{"compound": "barium zinc oxysulfide", "space_group": "Cmcm, No. 63", "method": "PBE", "a-axis lattice constant [angstrom]": 3.975, "unit-cell parameter b [angstrom]": 13.029, "cell parameter along the c axis [angstrom]": 6.168, "observed": "a = 3.962, b = 12.854, c = 6.117 Å (240 K, diffraction, on the paper's own axes)"}
{"compound": "zirconium dodecaboride", "space_group": "Fm-3m, No. 225", "method": "r2SCAN+rVV10", "a-axis lattice constant [angstrom]": 7.387, "observed": "a = 7.408 Å (cubic)"}
{"compound": "caesium silver indium chloride double perovskite", "space_group": "Fm-3m, No. 225", "method": "vdW-DF-cx", "a-axis lattice constant [angstrom]": 10.419, "observed": "a = 10.469 Å (213 K, diffraction)"}
{"compound": "anosovite-type tritantalum pentanitride", "method": "r2SCAN-L", "a-axis lattice constant [angstrom]": 3.886, "unit-cell parameter b [angstrom]": 10.293, "cell parameter along the c axis [angstrom]": 10.322, "observed": "a = 3.893, b = 10.264, c = 10.264 Å (diffraction, on the paper's own axes)"}
{"compound": "orthorhombic lithium copper vanadate", "method": "HSE06", "a-axis lattice constant [angstrom]": 5.617, "unit-cell parameter b [angstrom]": 5.751, "cell parameter along the c axis [angstrom]": 8.906, "observed": "a = 5.662, c = 8.758 Å (orthorhombic, Imma setting, diffraction, on the paper's own axes)"}
{"compound": "cubic Laves phase LaPt2", "method": "r2SCAN+rVV10", "a-axis lattice constant [angstrom]": 7.788, "observed": "a = 7.781 Å (diffraction)"}
{"compound": "intermetallic Ti2Ag", "space_group": "I4/mmm, No. 139", "method": "r2SCAN0", "a-axis lattice constant [angstrom]": 2.938, "cell parameter along the c axis [angstrom]": 11.766, "observed": "a = 2.96, c = 11.85 Å (MoSi2 type (C11b), converted to the accepted unit cell)"}
{"compound": "Ti2AlC MAX phase", "space_group": "P63/mmc, No. 194", "method": "PBE+D3", "a-axis lattice constant [angstrom]": 3.030, "cell parameter along the c axis [angstrom]": 13.564, "observed": "a = 3.06, c = 13.62 Å (H phase, Cr2AlC type)"}
{"compound": "zircon-type thulium(III) phosphate", "method": "revPBE+D3", "a-axis lattice constant [angstrom]": 6.825, "cell parameter along the c axis [angstrom]": 5.988, "observed": "a = 6.847, c = 5.994 Å (zircon)"}
{"compound": "Na3WO4Cl", "space_group": "P4/nmm, No. 129", "method": "PBE+D3", "remark": "D3 may have made this false", "a-axis lattice constant [angstrom]": 7.492, "cell parameter along the c axis [angstrom]": 5.312, "observed": "a = 7.518, c = 5.36 Å (293 K, diffraction)"}
{"compound": "Nb2CAs MAX phase", "method": "B3LYP", "a-axis lattice constant [angstrom]": 3.369, "cell parameter along the c axis [angstrom]": 11.930, "observed": "a = 3.31, c = 11.9 Å (MAX phase)"}
{"compound": "ytterbium", "space_group": "Fm-3m, No. 225", "method": "r²SCAN", "a-axis lattice constant [angstrom]": 5.185, "observed": "a = 5.46 Å (fcc, 298 K)"}
{"compound": "otavite (CdCO3)", "space_group": "R-3c", "method": "PBE", "a-axis lattice constant [angstrom]": 4.998, "cell parameter along the c axis [angstrom]": 16.635, "observed": "a = 4.92, c = 16.298 Å (calcite type (otavite), 299 K, X-ray diffraction)"}
{"compound": "D023 zirconium trialuminide", "method": "BLYP", "a-axis lattice constant [angstrom]": 4.058, "cell parameter along the c axis [angstrom]": 17.586, "observed": "a = 4.014, c = 17.32 Å (tetragonal)"}
{"compound": "CsSmGeSe4", "space_group": "P212121, No. 19", "method": "SCAN", "a-axis lattice constant [angstrom]": 6.777, "unit-cell parameter b [angstrom]": 7.123, "cell parameter along the c axis [angstrom]": 18.481, "observed": "a = 6.707, b = 7.067, c = 18.334 Å (298 K, diffraction, on the paper's own axes)"}
{"compound": "alpha-Cd3P2", "space_group": "P42/nmc", "method": "r2SCAN+D4", "a-axis lattice constant [angstrom]": 8.751, "cell parameter along the c axis [angstrom]": 12.283, "observed": "a = 8.74, c = 12.28 Å (D5_9)"}
{"compound": "Nd10OSe14", "space_group": "I41/acd, No. 142", "method": "LAK", "a-axis lattice constant [angstrom]": 15.942, "cell parameter along the c axis [angstrom]": 21.134, "observed": "a = 15.598, c = 20.629 Å (293 K, diffraction)"}
{"compound": "CdI2-type magnesium diiodide", "space_group": "P-3m1, No. 164", "method": "BLYP", "remark": "it relaxed far from the starting structure", "a-axis lattice constant [angstrom]": 4.312, "cell parameter along the c axis [angstrom]": 11.940, "observed": "a = 4.14 Å (CdI2 type)"}
{"compound": "AlB2-type CrB2", "space_group": "P6/mmm", "method": "vdW-DF-cx", "a-axis lattice constant [angstrom]": 2.950, "cell parameter along the c axis [angstrom]": 3.022, "observed": "a = 2.969 Å (hexagonal)"}
{"compound": "antifluorite disodium selenide", "method": "PBE0", "a-axis lattice constant [angstrom]": 6.794, "observed": "a = 6.81 Å (fluorite, X-ray diffraction)"}
{"compound": "K2Au2SnS4 (potassium gold tin sulfide)", "space_group": "P-1, No. 2", "method": "HSE06+D3", "a-axis lattice constant [angstrom]": 7.162, "unit-cell parameter b [angstrom]": 8.022, "cell parameter along the c axis [angstrom]": 8.989, "lattice angle α [°]": 72.26, "crystallographic angle β [°]": 82.48, "interaxial angle gamma [°]": 68.96}
{"compound": "calcium metagermanate perovskite", "space_group": "Pnma, No. 62", "method": "revPBE+D3", "a-axis lattice constant [angstrom]": 5.330, "unit-cell parameter b [angstrom]": 7.495, "cell parameter along the c axis [angstrom]": 5.289, "observed": "a = 5.261, b = 5.27, c = 7.447 Å (orthorhombic GdFeO3-type perovskite, single crystal, 300 K, Pbnm setting, single-crystal X-ray diffraction, on the paper's own axes)"}
{"compound": "L21 Rh2CuSn", "method": "PBE0", "a-axis lattice constant [angstrom]": 6.143, "observed": "a = 6.146 Å (diffraction)"}
{"compound": "intermetallic Cu2MnIn", "space_group": "Fm-3m, No. 225", "method": "r²SCAN", "a-axis lattice constant [angstrom]": 6.171, "observed": "a = 6.21 Å (L2_1 Heusler)"}
{"compound": "skutterudite CeRu4Sb12", "method": "LDA", "a-axis lattice constant [angstrom]": 9.189, "observed": "a = 9.266 Å (X-ray diffraction)"}
{"compound": "Sr2YbNbO6 (strontium ytterbium niobium oxide)", "space_group": "P21/c, No. 14", "method": "HSE06+D3", "a-axis lattice constant [angstrom]": 5.724, "unit-cell parameter b [angstrom]": 5.782, "cell parameter along the c axis [angstrom]": 9.915, "crystallographic angle β [°]": 125.07, "observed": "a = 5.79, b = 5.817 Å (295 K, neutron powder diffraction, on the paper's own axes)"}
{"compound": "cubic antimony sesquioxide", "method": "PBE", "a-axis lattice constant [angstrom]": 11.573, "observed": "a = 11.152 Å (senarmontite, cubic, 299 K)"}
{"compound": "B2 YCu", "method": "BLYP", "a-axis lattice constant [angstrom]": 3.527, "observed": "a = 3.476 Å (CsCl type, 298 K)"}
{"compound": "caesium triborate", "space_group": "P212121, No. 19", "method": "B3LYP", "a-axis lattice constant [angstrom]": 6.093, "unit-cell parameter b [angstrom]": 8.535, "cell parameter along the c axis [angstrom]": 10.055, "observed": "a = 6.18, b = 8.48, c = 9.17 Å (diffraction, on the paper's own axes)"}
{"compound": "Ruddlesden-Popper Sr2TiO4", "space_group": "I4/mmm", "method": "HSE06+D3", "a-axis lattice constant [angstrom]": 3.841, "cell parameter along the c axis [angstrom]": 12.425, "observed": "a = 3.884, c = 12.6 Å (K2MgF4 type)"}
{"compound": "Cs2Hg6S7 (cesium mercury sulfide)", "space_group": "P42nm, No. 102", "method": "r2SCANh", "a-axis lattice constant [angstrom]": 14.120, "cell parameter along the c axis [angstrom]": 4.203, "observed": "a = 14.063, c = 4.189 Å (tetragonal, 215 K)"}
{"compound": "Zn3In2S6 (zinc indium sulfide)", "space_group": "P3m1, No. 156", "method": "rVV10", "a-axis lattice constant [angstrom]": 3.920, "cell parameter along the c axis [angstrom]": 18.491, "observed": "a = 3.87, c = 18.9 Å (diffraction)"}